Computed values

According to GGA-PBE, WCr3O8 (space group Pm) (-0.5% biaxial strain in the (001) plane) has a lattice constant a of 4.800 Å, a lattice constant b of 2.926 Å, a lattice constant c of 9.575 Å, a density of 5.776 g/cm³, a mean distance to the nearest neighbour of 1.903 Å and a shortest distance from O to its first shell of neighbours of 1.845 Å. According to GGA-PBEsol, Ba3Ga3Si2NbO14 (space group P321, trigonal) has a lattice constant a of 8.532 Å, a lattice constant c of 5.194 Å, a density of 5.042 g/cm³, a mean distance to the nearest neighbour of 1.861 Å, a shortest distance from Si to its first shell of neighbours of 1.606 Å and a longest distance from Si to its first shell of neighbours of 1.659 Å. Experiment gives Ba3Ga3Si2NbO14 (P321) a = 8.511, c = 5.194 Å (single crystal, 296 K, single-crystal X-ray diffraction). At the PBE+D3(BJ) level, VSn2Se6 (space group P-3m1, trigonal) shows a lattice constant a of 3.727 Å, a lattice constant c of 17.46 Å, a density of 6.027 g/cm³ and a mean distance to the nearest neighbour of 2.652 Å. At the r2SCAN meta-GGA level, KIn2CP (space group P4mm, tetragonal) (-0.75% biaxial strain in the (110) plane) shows a lattice constant a of 4.293 Å, a lattice constant c of 6.852 Å, a density of 4.099 g/cm³, a mean distance to the nearest neighbour of 2.491 Å, a shortest distance from P to its first shell of neighbours of 2.700 Å and a longest distance from P to its first shell of neighbours of 2.700 Å. According to GGA-PBE, Sr2BiTaO6 (space group P4/mmm, tetragonal) (at 3 GPa) has a lattice constant a of 4.242 Å, a lattice constant c of 8.485 Å, a density of 7.190 g/cm³, a mean distance to the nearest neighbour of 2.235 Å, a shortest distance from Bi to its first shell of neighbours of 2.121 Å and a longest distance from Bi to its first shell of neighbours of 2.317 Å. At the GGA-PBEsol level, ordered Ta0.5Nb0.5N (space group Pmm2, orthorhombic) (+2% biaxial strain in the (001) plane) shows a lattice constant a of 2.922 Å, a lattice constant b of 2.990 Å, a lattice constant c of 5.021 Å, a density of 11.43 g/cm³, a mean distance to the nearest neighbour of 2.224 Å and a shortest distance from Ta to its first shell of neighbours of 2.209 Å. At the GGA-PBE level, Fe2Co21B6 (space group Fm-3m, cubic) shows a lattice constant a of 10.41 Å. At the GGA-PBEsol level, rutile MoO2 (space group P42/mnm) shows a lattice constant a of 4.616 Å, a lattice constant c of 3.159 Å, a density of 6.313 g/cm³ and a mean distance to the nearest neighbour of 1.990 Å. Experimentally, MoO2 (P42/mnm) has a = 4.847, c = 2.814 Å (diffraction). Experimentally, MoO2 (distorted rutile, P21/c) has a density of 6.47 g/cm³. At the GGA-PBE level, CrVO4-type PVO4 (space group Cmcm, orthorhombic) (-2.4% uniaxial strain along [100]) (remark: not the ground state) shows a lattice constant a of 5.134 Å, a lattice constant b of 7.969 Å, a lattice constant c of 6.490 Å, a density of 3.650 g/cm³, a mean distance to the nearest neighbour of 1.613 Å and a shortest distance from V to its first shell of neighbours of 1.933 Å. When PVO4 (Cmcm) is measured, a = 5.232, b = 7.774, c = 6.285 Å (X-ray diffraction, on the paper's own axes). According to GGA-PBE, O3-NaNiO2 (space group R-3m, rhombohedral) (at 5 GPa) has a lattice constant a of 2.961 Å, a lattice constant c of 15.43 Å, a density of 4.834 g/cm³, a mean distance to the nearest neighbour of 2.065 Å and a mean distance from the Ni site to its 6 nearest neighbours of 1.977 Å. Measurements on NaNiO2 (CsCl2I type, R-3m) at ambient pressure find a = 2.96 Å (high-temperature form, stable above 220 C). Measurements on NaNiO2 (monoclinic low-temperature form, C2/m) at ambient pressure find a density of 4.72 g/cm³. At the PBE+D3(BJ) level, CdI2-type HfS2 shows a lattice constant a of 3.598 Å, a lattice constant c of 5.755 Å, a density of 6.242 g/cm³, a mean distance to the nearest neighbour of 2.536 Å, a shortest distance from Hf to its first shell of neighbours of 2.536 Å and a longest distance from Hf to its first shell of neighbours of 2.536 Å. In the lab, HfS2 (P-3m1) shows a = 3.635, c = 5.856 Å and a density of 6.03 g/cm³ (hexagonal, theoretical density). At the GGA-PBE level, thortveitite-type Cd2V2O7 shows a lattice constant a of 7.154 Å, a lattice constant b of 9.174 Å, a lattice constant c of 5.053 Å, a density of 4.524 g/cm³, a mean distance to the nearest neighbour of 1.816 Å and a β of the conventional cell of 103.8 °. In the lab, it shows a = 7.079, c = 4.976 Å (powder X-ray diffraction, on the paper's own axes).